Task: estimate the DFT-LDA result for AlBN2 (space group Amm2) (at 1 GPa).
Answer: volume per atom 9.8 Å³ per atom

Task: estimate the MACE-MPA-0 (machine-learned potential) result for PbSr (space group Cmcm) (+1% uniaxial strain along [100]).
Answer: volume per atom 37.4 Å³ per atom
Experiment gives unstrained PbSr (Cmcm) a volume of 35.66 Å³/atom (diffraction).

Q: What does r2SCAN meta-GGA give for jadeite (AlNaSi2O6) (space group C2/c) (-0.75% biaxial strain in the (001) plane)?
A: The volume per atom is 9.9 Å³ per atom.
When unstrained AlNaSi2O6 (C2/c) is measured, the volume is 10.04 Å³/atom (241 K, diffraction).

Task: estimate the MACE-MPA-0 (machine-learned potential) result for NbInC2 (space group P3m1) (P3m1 order with 38% unlike pairs).
Answer: volume per atom 15.4 Å³ per atom

Task: estimate the GGA-PBEsol result for SnO2 (space group P3221).
Answer: volume per atom 16.5 Å³ per atom
Experiment gives SnO2 (P42/mnm) a volume of 11.91 Å³/atom (diffraction).

Task: estimate the GGA-PBEsol result for Ni3Co2RuSi3 (space group Amm2).
Answer: volume per atom 11.2 Å³ per atom

Q: What does GGA-PBE give for SnAu2 (space group P6_3/mmc)?
A: The volume per atom is 21.0 Å³ per atom.

Q: What does CHGNet 0.3.0 (machine-learned potential) give for TaY3O7 (space group C222_1) (-1% uniaxial strain along [010])?
A: The volume per atom is 13.7 Å³ per atom.
Measurements on unstrained TaY3O7 (C2221) find a volume of 13.17 Å³/atom (diffraction).

Task: estimate the r2SCAN meta-GGA result for zinc metasilicate (space group Imm2) (started as Cm).
Answer: volume per atom 8.7 Å³ per atom
When ZnSiO3 (C2/c) is measured, the volume is 11.05 Å³/atom (diffraction).

Q: What does GGA-PBEsol give for B1 sodium bromide?
A: The volume per atom is 26.1 Å³ per atom.
Experiment gives it a volume of 26.65 Å³/atom (305 K, diffraction).

Q: What does GGA-PBE give for ZnCdCo2O4 (space group Cm) (remark: not the ground state)?
A: The volume per atom is 13.1 Å³ per atom.

Task: estimate the r2SCAN meta-GGA result for Al2PSb (space group R3m) (at 6 GPa).
Answer: volume per atom 23.0 Å³ per atom

Task: estimate the PBE+U result for Cr2S2O9 (space group Fdd2).
Answer: volume per atom 13.7 Å³ per atom

Q: What does GGA-PBEsol give for ZnMg2CdO4 (space group Amm2)?
A: The volume per atom is 13.5 Å³ per atom.

Q: What does GGA-PBE give for CrMgK2F6 (space group I4/mmm)?
A: The volume per atom is 14.4 Å³ per atom.

Q: What does DFT-LDA give for Sn2W2SSe7 (space group Pm)?
A: The volume per atom is 24.3 Å³ per atom.

Q: What does MACE-MPA-0 (machine-learned potential) give for GeSiN2O (space group Cm)?
A: The volume per atom is 13.1 Å³ per atom.

Task: estimate the EAM (force field) result for MoW2 (space group Cmme) (+3.6% biaxial strain in the (001) plane).
Answer: volume per atom 16.5 Å³ per atom

Task: estimate the r2SCAN+rVV10 result for SnCdO2 (space group P4mm).
Answer: volume per atom 16.6 Å³ per atom

Q: What does SevenNet-l3i5 (machine-learned potential) give for SnAg3 (space group P-6m2) (at 10 GPa)?
A: The volume per atom is 18.3 Å³ per atom.
Experimentally, SnAg3 (Pmmn) at ambient pressure has a volume of 18.49 Å³/atom (diffraction).

Task: estimate the r2SCAN meta-GGA result for NbTaAsP (space group Cm) (-2.4% uniaxial strain along [010]).
Answer: volume per atom 16.5 Å³ per atom

Q: What does PBE+D3(BJ) give for GaBNP (space group P-6m2) (at 1 GPa)?
A: The volume per atom is 14.9 Å³ per atom.

Q: What does GGA-PBEsol give for InScO3 (space group P6_3/mmc) (at 6 GPa)?
A: The volume per atom is 12.4 Å³ per atom.

Task: estimate the GGA-PBE result for NiCrSe2 (space group P-3m1) (at 2.5 GPa).
Answer: volume per atom 16.1 Å³ per atom

Q: What does MACE-MPA-0 (machine-learned potential) give for Fe3NiN (space group Pm-3m) (at 6 GPa)?
A: The volume per atom is 10.2 Å³ per atom.

Q: What does MACE-MPA-0 (machine-learned potential) give for PbMgGe2N4 (space group Cm) (at 10 GPa)?
A: The volume per atom is 12.9 Å³ per atom.

Q: What does GGA-PBE give for Pb2CGe (space group Cm)?
A: The volume per atom is 24.5 Å³ per atom.

Task: estimate the GGA-PBEsol result for PbAl2ZrO6 (space group R32).
Answer: volume per atom 10.4 Å³ per atom

Task: estimate the DFT-LDA result for TaTiTe4 (space group P-3m1) (-3% uniaxial strain along [11-20]).
Answer: volume per atom 24.6 Å³ per atom

Q: What does GGA-PBE give for bromellite (beryllia)?
A: The volume per atom is 7.0 Å³ per atom.
Experiment gives it a volume of 6.90 Å³/atom (diffraction).

Task: estimate the SevenNet-0 (machine-learned potential) result for hexagonal niobium diboride (at 2.5 GPa).
Answer: volume per atom 9.3 Å³ per atom

Q: What does SevenNet-l3i5 (machine-learned potential) give for tin monocarbide (space group P6_3mc)?
A: The volume per atom is 16.4 Å³ per atom.